First-principles data

DFT (r2SCAN) run on LaIrP (space group P213) finished: incompressibility = 135 GPa
DFT (r2SCAN) run on Zr2Pd9Zn (space group P4/mmm) finished: DOS at the Fermi level = 0.42 per eV per atom
r²SCAN+rVV10 run on OsOF5 (space group Pnma) finished: site-projected magnetic moment of Os = 0.36 μB, site-projected magnetic moment of O = -0.08 μB
DFT (r2SCAN) run on CaZrAs2 (space group R-3m) finished: Zr 4d orbital occupancy per atom = 2.8, As 4s orbital occupancy per atom = 1.7, band center ε_4s − E_F of occupied As states = -10.54 eV, As 4p orbital occupancy per atom = 4.3, band center ε_4p − E_F of occupied As states = -2.45 eV
DFT (r2SCAN) run on SrCu2As2 (space group P4/nmm) (remark: metallic, and in good metals electrons carry most of the heat) finished: Pugh's ratio B/G = 2.14, longitudinal wave velocity = 4.54 km/s, S-wave velocity V_S = 2.44 km/s, average speed of sound = 2.72 km/s, Debye temperature θ_D = 306 K, lower limit of lattice thermal conductivity = 0.75 W/(m K); vs observed: SrCu2As2 (ThCr2Si2-type tetragonal, I4/mmm): Debye temperature 274 K (single crystal, calorimetric, low-temperature heat capacity)
r²SCAN+rVV10 run on SiTe (space group P-3m1) finished: plasma frequency = 1.18 eV, v_F,rms = 4.37 ×10⁵ m/s, electrical resistivity times electron MFP = 160 ×10⁻¹⁶ Ω m², ħω_p,min = 0.77 eV, max. plasma freq. = 1.33 eV, ρλ product along the best axis = 126 ×10⁻¹⁶ Ω m²
DFT (r2SCAN) run on Zr6In2S (space group Fm-3m) finished: r²SCAN energy gap without spin-orbit interaction = 0.09 eV
DFT (r2SCAN) run on Tl2Zr3S6 (space group C2/m) finished: average volume per atom = 25 Å^3/atom
DFT (r2SCAN) run on YNiZn (space group P-62m) finished: average QTAIM atomic volume of Y = 15.5 Å^3, average QTAIM atomic volume of Ni = 19.5 Å^3, average QTAIM atomic volume of Zn = 17.9 Å^3
DFT (r2SCAN) run on Ir2FeGa (space group P4/mmm) finished: net magnetization = 1.1 μB/atom
DFT (r2SCAN) run on Y3Ni4Sn2 (space group C2/m) finished: Y 4d PDOS at E_F (states/eV/Y atom) = 0.56, Ni 3d PDOS at E_F (states/eV/Ni atom) = 0.48, Sn 5s PDOS at E_F (states/eV/Sn atom) = 0.017, Sn 5p PDOS at E_F (states/eV/Sn atom) = 0.38
DFT (r2SCAN) run on Ca3La2Pd2 (space group C2/m) finished: Bader partial charge averaged over Ca sites = 1.16 e, Bader partial charge averaged over La sites = 0.46 e, Bader partial charge averaged over Pd sites = -2.21 e